Calculated properties

## triclinic AgCuS (P1)
the learned potential PET-MAD, at its own relaxed structure and not DFT's results
volume per atom (ML potential): 17.22 Å^3/atom
energy of formation ΔEf from a machine-learned interatomic potential: -0.123 eV/atom
energy relative to competing phases (MLIP): 59 meV/atom
measured: AgCuS (Pmc21): volume = 17.63 Å³/atom (120 K, diffraction)

## tetragonal F₆HgTl₂ (P4₂/mmc)
the learned potential PET-MAD, at its own relaxed structure and not DFT's results
volume per atom (ML potential): 19.46 Å^3/atom
energy of formation ΔEf from a machine-learned interatomic potential: -1.799 eV/atom
energy relative to competing phases (MLIP): 30 meV/atom